NiSi (Pmmn, #59) by DFT-PBEsol -> bulk modulus 189 GPa [lab value: bulk modulus 162 GPa (powder, 300 K, diamond anvil cell XRD to 44 GPa)]
In3SrZn (Fmm2, #42) by PET-OMat-S (machine-learned potential) -> bulk modulus 39 GPa
InLaRu (P-62m, #189) by PET-OMAD-S (machine-learned potential) -> bulk modulus 94 GPa
MoTa3W4 (P4/mmm, #123) by DFT-PBEsol -> bulk modulus 274 GPa
ZrNbSn (I4/mmm) by DFT-PBEsol -> bulk modulus 136 GPa
Au2CaGa2Sr (P-3m1, #164) by PET-MAD-S 1.6 (machine-learned potential) -> bulk modulus 50 GPa
Al6Co2Pt2RhRu (I4mm, #107) by SevenNet-0 (machine-learned potential) -> bulk modulus 189 GPa
RuPdZnGa (F-43m) by DFT-PBEsol -> bulk modulus 199 GPa
Ag2As2Cs3K (Pm, #6) by MACE-MPA-0 (machine-learned potential) -> bulk modulus 15 GPa
C8Hf5Ti3 (C2/m, #12) by PET-OMat-S (machine-learned potential) -> bulk modulus 215 GPa
AsBaCuS4 (I-4, #82) by DFT-PBEsol -> bulk modulus 31 GPa
AsIn4PSb2 (I-4, #82) by DFT-PBEsol -> bulk modulus 51 GPa
Ba2CaPbSe4 (P2/m, #10) by DFT-r2SCAN -> bulk modulus 44 GPa
Co4Ni3Pd (C2/m, #12) by DFT-PBEsol -> bulk modulus 229 GPa
CuTa2W (P4/mmm, #123) by DFT-PBEsol -> bulk modulus 224 GPa
Al3Cu2NiSc2Zr (Amm2, #38) by PET-OMat-S (machine-learned potential) -> bulk modulus 104 GPa
NiPtSr6 (P312, #149) by DFT-PBEsol -> bulk modulus 21 GPa
Sr3CaO4 (Pm-3m) by DFT-r2SCAN -> bulk modulus 98 GPa
Cu7Ni3 (C2/m, #12) by DFT-PBEsol -> bulk modulus 188 GPa
Ag4NbPd10Ta (Cmmm, #65) by DFT-PBEsol -> bulk modulus 182 GPa
In2Pd (I4/mcm, #140) by DFT-PBEsol -> bulk modulus 93 GPa
Sc6MnGa5 (Immm) by DFT-PBEsol -> bulk modulus 94 GPa
VRu2Si (P42/mmc) by MACE-MPA-0 (machine-learned potential) -> bulk modulus 275 GPa
AuGa2Pt (Pmc21, #26) by DFT-PBEsol -> bulk modulus 133 GPa
LaTaGe (P4/nmm) by DFT-PBEsol -> bulk modulus 83 GPa
Pt2Si3Y3 (Cmcm, #63) by DFT-PBEsol -> bulk modulus 122 GPa
Ga3In2NiY3 (P-62m, #189) by DFT-PBEsol -> bulk modulus 77 GPa
AuCu2NiSn2 (C2/m, #12) by DFT-PBEsol -> bulk modulus 126 GPa
KSbSr (P63/mmc, #194) by MACE-MPA-0 (machine-learned potential) -> bulk modulus 23 GPa
Y4Zn3Ga (R-3m) by DFT-r2SCAN -> bulk modulus 67 GPa
Al12V (Im-3, #204) by PET-OMat-S (machine-learned potential) -> bulk modulus 79 GPa
GaInLa2O6 (C2/m, #12) by SevenNet-l3i5 (machine-learned potential) -> bulk modulus 146 GPa